DFT results

Task: estimate the DFT-PBEsol result for Au in I4/mmm, No. 139.
Answer: volume 17.1 Å^3/atom
Experimentally, Au (Fm-3m) has a volume of 16.96 Å³/atom (diffraction).

Task: estimate the PET-OMat-S (machine-learned potential) result for CoNiTi2O6 in R3 (+3.6% uniaxial strain along [0001], other dimensions held) (remark: not the ground state).
Answer: strain-induced change in total energy 9.955 meV atom⁻¹ and uniaxial stress (+ tensile, − compressive) 8.354 GPa

Task: estimate the DFT-PBE result for CsCl-type MgRh in Pm-3m (remark: doubtful).
Answer: electronic DOS in a window of about ±0.2 eV centered on the Fermi energy 0.640 states/eV per atom and average Fermi velocity 5.753 10⁵ m/s

Q: What does DFT-PBEsol give for Ir2Ni6TaSi3 in Pm?
A: The volume is 12.0 Å^3/atom.

Q: What does DFT-PBE give for AgMnF₃ in Pm3̄m, No. 221 (remark: not the ground state; doubtful)?
A: The electronic DOS in a window of about ±0.4 eV centered on the Fermi energy is 0.264 states/eV per atom.

Task: estimate the DFT (r2SCAN) result for AlB₅N₆ in P6̄2m, No. 189.
Answer: calculated bandgap 4.43 eV

Task: estimate the DFT-PBEsol result for GaBP₂ in P3m1, No. 156.
Answer: volume 15.6 Å^3/atom

Q: What does rigid-ion Morse (force field) give for ordered Mg₀.₅Zn₀.₅O in Cmmm, No. 65 (biaxial ε∥ = +1.6%, (001) plane)?
A: The softest optical mode frequency at q = 0 (negative if unstable) is 66.53 cm-1.

Q: What does PET-OMat-S+D3(BJ) (machine-learned potential) give for CuPt-ordered Ga2PAs in R3m?
A: The elastic constant C44 is 38.96 GPa, the νH is 0.254, the empirical Vickers hardness estimate is 6.643 GPa, the polycrystalline longitudinal sound velocity is 5.307 km/s, the transverse elastic wave velocity in the polycrystal is 3.049 km/s and the Debye temperature (elastic) is 362.5 K.

Q: What does HSE06@PBE give for GeY₂Sb₂Te₇ in P3m1, No. 156 (+3% biaxial strain in (0001), no Poisson relaxation)?
A: The calculated bandgap is 0.79 eV.

Task: estimate the MACE-MPA-0 (machine-learned potential) result for ordered MgS₀.₂₅Se₀.₅Te₀.₂₅ in P3m1, No. 156 (remark: without LO-TO splitting).
Answer: maximum zone-center phonon frequency (no LO-TO splitting) 353 cm-1

Task: estimate the DFT-PBEsol result for rhombohedral LiNbO₃ in R3c, No. 161.
Answer: volume 10.6 Å^3/atom
When it is measured, the volume is 10.55 Å³/atom (diffraction).